We ran PBE0@PBE on a substitutional Ge impurity at the Sn site in ordered Sn0.2Si0.8C [R3m, rhombohedral] (1 in 4) and found that its calculated widest gap near the Fermi level is 2.750 eV and its calculated gap between filled and empty levels is 2.750 eV. When ordered In0.25Ga0.25Sc0.5N [P3m1, trigonal] is calculated with DFT (PBEsol), the calculated widest gap near the Fermi level is 1.361 eV and the calculated gap between filled and empty levels is 1.361 eV. When CsAsSe2 [P21/c, monoclinic] is calculated with PBE0@PBE, the calculated widest gap near the Fermi level is 2.945 eV and the calculated gap between filled and empty levels is 2.945 eV. We ran rVV10 on a neutral Al vacancy in Mg3Al2N4 [C2/c] (36-atom cell) and found that its calculated widest gap near the Fermi level is 2.659 eV and its calculated gap between filled and empty levels is 0.000 eV. We ran DFT (PBEsol) on hafnium silicate [P21, monoclinic] and found that its calculated widest gap near the Fermi level is 4.779 eV and its calculated gap between filled and empty levels is 4.779 eV. When HfSiO4 (amorphous) is measured, the band gap is 6.0 eV. We ran rev-vdW-DF2 on a neutral F interstitial in PbS [P63mc] (36-atom cell) and found that its calculated widest gap near the Fermi level is 0.209 eV and its calculated gap between filled and empty levels is 0.000 eV. In the lab, undoped PbS (phase not stated) shows a band gap of 0.41 eV (bulk crystal). When a neutral F interstitial in LiBiO2 [Pmm2] (under +4.5% of biaxial strain in the (100) plane (on the ordered crystal's own axes), 32-atom cell) is calculated with DFT-LDA, the calculated widest gap near the Fermi level is 1.427 eV and the calculated gap between filled and empty levels is 0.000 eV. We ran PBE0@PBE on a neutral O vacancy (site 4 of 4) in Y2TaNbO8 [C2] (24-atom cell) and found that its calculated widest gap near the Fermi level is 3.541 eV and its calculated gap between filled and empty levels is 2.778 eV. When KLiMnO2 [C2/m, monoclinic] is calculated with LAK, the calculated widest gap near the Fermi level is 1.274 eV and the calculated gap between filled and empty levels is 1.274 eV. We ran PBE+D3(BJ) on Si substituting for As in CuAu-ordered GaAlAs2 [P-4m2] (1 in 16) and found that its calculated widest gap near the Fermi level is 1.050 eV and its calculated gap between filled and empty levels is 0.000 eV. When a neutral Ga-on-Al antisite in Al2GaP2As [Imm2] (30-atom cell) is calculated with PBE+D3, the calculated widest gap near the Fermi level is 1.456 eV and the calculated gap between filled and empty levels is 1.456 eV. When a neutral O monovacancy (4-fold site) in Be4TeO7 [F-43m, cubic] (48-atom cell) is calculated with r2SCAN meta-GGA, the calculated widest gap near the Fermi level is 2.465 eV and the calculated gap between filled and empty levels is 0.479 eV. When a neutral H interstitial in MoSeS [P-3m1] (under +3.6% of biaxial strain in the (0001) plane (on the ordered crystal's own axes), 24-atom cell) is calculated with GFN1-xTB (tight binding), the calculated widest gap near the Fermi level is 0.890 eV and the calculated gap between filled and empty levels is 0.000 eV. Experiment gives MoSeS (P3m1) a band gap of 1.96 eV (film, 1 layer, 13 K, scanning tunnelling spectroscopy). When ordered GaAs0.8Sb0.2 [Cm, monoclinic] is calculated with PBE+D3, the calculated widest gap near the Fermi level is 0.317 eV and the calculated gap between filled and empty levels is 0.317 eV. When WSSe [Cm, monoclinic] is calculated with vdW-DF2, the calculated widest gap near the Fermi level is 0.854 eV and the calculated gap between filled and empty levels is 0.854 eV. In the lab, WSSe (P3m1) shows an optical gap of 1.89 eV (film, 1 layer, 4 K, reflectance contrast and photoluminescence). When Sn2GeSiO8 [C2] is calculated with GLLB-SC, the calculated widest gap near the Fermi level is 5.453 eV and the calculated gap between filled and empty levels is 5.453 eV. We ran PBE0@PBE on Cd2Zn2Se2TeS [P3m1] and found that its calculated widest gap near the Fermi level is 1.982 eV and its calculated gap between filled and empty levels is 1.982 eV. We ran HSE06@PBE on ordered Sn0.125Si0.875C [Pm, monoclinic] and found that its calculated widest gap near the Fermi level is 2.479 eV and its calculated gap between filled and empty levels is 2.479 eV. We ran DFT (PBEsol) on Sr substituting for Rb (next to 4 As, 4 Ca, 4 Rb and 2 Sb) in Rb2Ca2AsSb [P4mm] (under +1.5% of biaxial strain in the (001) plane, 1 in 8) and found that its calculated widest gap near the Fermi level is 1.084 eV and its calculated gap between filled and empty levels is 0.000 eV. We ran r2SCAN meta-GGA on ordered Hf0.5Zr0.5O2 [Pmmn, orthorhombic] and found that its calculated widest gap near the Fermi level is 4.779 eV and its calculated gap between filled and empty levels is 4.779 eV. When a neutral H interstitial in zinc-blende gallium phosphide (32-atom cell) is calculated with PBE+D3, the calculated widest gap near the Fermi level is 1.081 eV and the calculated gap between filled and empty levels is 0.000 eV. In experiments on undoped GaP (zincblende, F-43m), the band gap is 2.3 eV (300 K). We ran HSE06@PBE on a neutral O monovacancy (next to 1 Si) in magnesium metasilicate [C2/m, monoclinic] (30-atom cell) and found that its calculated widest gap near the Fermi level is 4.533 eV and its calculated gap between filled and empty levels is 4.533 eV. In experiments on undoped MgSiO3 (enstatite, Pbca), the band gap is 8.8 eV (300 K, normal-incidence specular reflectance). When ordered Ge0.5Si0.5O2 [P21, monoclinic] is calculated with DFT (PBE), the calculated widest gap near the Fermi level is 4.226 eV and the calculated gap between filled and empty levels is 4.226 eV. When ordered PbZr0.5Ti0.5O3 [P4mm, tetragonal] is calculated with PBEsol0, the calculated widest gap near the Fermi level is 3.639 eV and the calculated gap between filled and empty levels is 3.639 eV.